Calculated properties

CdPbO2 (P2_1/m) was studied in MACE-MPA-0 (machine-learned potential) (remark: doubtful: it relaxed to a cell whose proportions differ from the given one's by over 8%), where its mean atomic volume equals 20.6 Å³ per atom.
A nanosheet of PbBr2 (Cmce) (thickness of 4 layers) was studied in rev-vdW-DF2, where its cleaving energy equals 0.16 J/m².
A neutral As vacancy (site 4 of 4) in Ga3AlAs4 (P1) (under +1% of biaxial strain in the (001) plane ({311} on the underlying cubic axes), 32-atom cell, from the pure elements) was studied in LDA (remark: doubtful: it includes the strain energy of another functional's geometry), where its defect formation enthalpy ΔH_f equals 3.68 eV.
A neutral Si vacancy defect in ordered Sn0.5Si0.5C (P-4m2) (32-atom cell, chemical potentials of the pure elements) was studied in GGA-PBE, where its defect formation enthalpy ΔH_f equals 7.34 eV.
RhCo (10-10) (R-3m) (6.1 Å thick) was studied in PET-OMat-S (machine-learned potential), where its γ_surf equals 2.24 J/m².
Within PBE+D3(BJ), Pb3SnO4 (Pm) is found to have a calculated band-gap energy of 1.57 eV.
In-site Al (next to 1 In and 3 Se) in ordered In0.75Ga0.25Te0.5Se0.5 (P3m1) (on 1 of 12 sublattice sites) was studied in LDA, where its calculated gap between the highest occupied and lowest unoccupied levels equals 0.177 eV.
Within GGA-PBEsol, a nanosheet of NbSe2 is found to have a work function Φ of 5.57 eV.
A sheet of alpha-As2Te3 (C2/m) (2 layers) was studied in HSE06@PBE, where its E_vac − E_CBM equals 4.03 eV.
Within GGA-PBEsol, Cu2ZnSnSSe3 (P1) is found to have a ΔH_f of -0.40 eV per atom.
As measured, bulk NaSnP (P63mc) has a band gap of 0.95 eV (powder, diffuse reflectance). NaSnP (11-20) (P6_3mc) (7.9 Å thick) was studied in GGA-PBE, where its calculated band-gap energy equals 0.96 eV.
Within r²SCAN, a neutral N vacancy defect in ordered Ta0.5Nb0.5N (P-6m2) (36-atom supercell) is found to have a density of states within about 0.4 eV of the Fermi energy of 0.157 states/eV per atom.
Within GGA-PBE, Co2FeAl (110) (P4/mmm) (4.0 Å thick) is found to have a density of states within about 0.2 eV of the Fermi energy of 1.182 states/eV per atom, a spin polarization around the Fermi energy of -54.25 % and a maximum local spin moment of 2.749 μ_B.
In the lab, unstrained BAs (zincblende, F-43m) shows a band gap of 1.82 eV. wurtzite BAs (P63mc) (under -2% of biaxial strain in the (0001) plane) was studied in LDA, where its calculated largest energy gap near the Fermi level equals 1.333 eV and its calculated gap between the highest occupied and lowest unoccupied levels equals 1.333 eV.
Within HSE06@PBE, MgSiAs2O8 (Amm2) is found to have a calculated largest energy gap near the Fermi level of 4.158 eV and a calculated gap between the highest occupied and lowest unoccupied levels of 4.158 eV.
Within PBE+D3(BJ), a sheet of SnPt2S3Se3 (Cm) (1 layer) is found to have a cleaving energy of 0.46 J/m².
Within LDA, CoB (100) (Pnma) (5.1 Å thick) is found to have a work function Φ of 4.34 eV.
Within LDA, Ti2GeSi3 (C2) (remark: doubtful: it includes the strain energy of another functional's geometry) is found to have a ΔH_f of -0.61 eV per atom.
Within GGA-PBE, neutral Zn on the Al site (next to 10 Al and 2 Zn) in Zn2Al5 (C2/m) (35-atom supercell) is found to have a density of states within about 0.4 eV of the Fermi energy of 0.385 states/eV per atom.
Sn-site Sc in ordered Sn0.25Si0.25Ge0.5 (P3m1) (on 1 of 9 sublattice sites) was studied in PET-OMat-S (machine-learned potential), where its substitutional energy equals 0.68 eV.
Within GGA-PBEsol, LiInO2 (11-20) (R-3m) (9.5 Å thick) is found to have an ionization energy of 5.50 eV.
Within PBE+rVV10L, Ir (001) (5.8 Å thick) (remark: doubtful: it includes the strain energy of another functional's geometry) is found to have a γ_surf of 3.29 J/m².
Within GFN1-xTB (tight binding), ordered Ga0.5Al0.5P (Cm) is found to have a mean atomic volume of 21.9 Å³ per atom.
Ti2SiGe (C2/m) was studied in LDA, where its polycrystalline transverse sound velocity equals 3.331 km/s and its Debye temperature Θ_D from the average sound velocity equals 454.3 K.